Simulation summary

Within r2SCAN, BaAg2ZnSn in Imm2 is found to have a mean atomic volume of 25 Å³/atom.
Within EAM (force field), B2 AlNi is found to have a mean atomic volume of 13 Å³/atom. Experiment gives it a volume of 11.96 Å³/atom (diffraction).
Within HSE06, Au2S in Pn-3m (at 1 GPa) is found to have a mean atomic volume of 25 Å³/atom. When Au2S (Pn-3m) at ambient pressure is measured, the volume is 21.09 Å³/atom (diffraction).
Within PET-OMAD-S (machine-learned potential), YAu2Si2 in I4/mmm is found to have a mean atomic volume of 18 Å³/atom.
hexagonal Al$_4$SiC$_4$ (+0.75% isotropic strain within the (0001) plane) was studied in PET-OMAD-S (machine-learned potential), where its mean atomic volume equals 11 Å³/atom. Experiment gives unstrained Al4SiC4 (P63mc) a volume of 11.20 Å³/atom (298 K, diffraction).
Within SOGGA, Ni3Sn in I4/mmm is found to have a mean atomic volume of 12 Å³/atom. In experiments on Ni3Sn (Fm-3m), the volume is 13.37 Å³/atom (diffraction).
Within PET-MAD-S 1.6 (machine-learned potential), orthorhombic Hg$_2$Cd$_2$S$_3$Se in Amm2 is found to have a mean atomic volume of 27 Å³/atom.
Within PBEsol, tetragonal Rb$_2$Po in I4/mmm is found to have a mean atomic volume of 53 Å³/atom.
orthorhombic SnGe$_4$ in Imma (-1.2% isotropic strain within the (100) plane) was studied in r2SCAN, where its mean atomic volume equals 25 Å³/atom.
TaRuCo in P63/mmc was studied in HSE06, where its mean atomic volume equals 13 Å³/atom.
rhombohedral NiBaF$_6$ in R$\bar{3}$m was studied in r²SCAN+rVV10, where its mean atomic volume equals 13 Å³/atom.
Within r2SCAN, MgCd3STe3 in Amm2 is found to have a mean atomic volume of 32 Å³/atom.